DFT results

According to DFT-PBE, monoclinic Cu4SnSiO8 (space group #10) (under biaxial strain of +1.5% in the (001) plane) has a lattice constant a of 5.258 Å, a lattice constant b of 2.978 Å, a lattice constant c of 9.806 Å, a density of 5.756 g/cm³, a mean distance to the nearest neighbour of 1.908 Å and a shortest distance from Sn to its first shell of neighbours of 2.053 Å.

According to PBE+U, orthorhombic LiMnRhO4 (space group #74) has a lattice constant a of 5.880 Å, a lattice constant b of 6.112 Å and a lattice constant c of 8.351 Å.

At the DFT-PBEsol level, Pb3Ge3WO12 (space group R3) (-1% biaxial strain in the (0001) plane) shows a lattice constant a of 11.29 Å, a lattice constant c of 8.714 Å, a density of 6.291 g/cm³, a mean distance to the nearest neighbour of 1.857 Å, a shortest distance from Pb to its first shell of neighbours of 2.362 Å and a longest distance from Pb to its first shell of neighbours of 2.442 Å.

According to DFT-PBEsol, L12 Fe3Ga (magnetic ordering: ferromagnetic) has a lattice constant a of 3.618 Å, a density of 8.321 g/cm³ and a mean distance to the nearest neighbour of 2.558 Å. Experimentally, Fe3Ga (Pm-3m) has a = 3.679 Å (diffraction).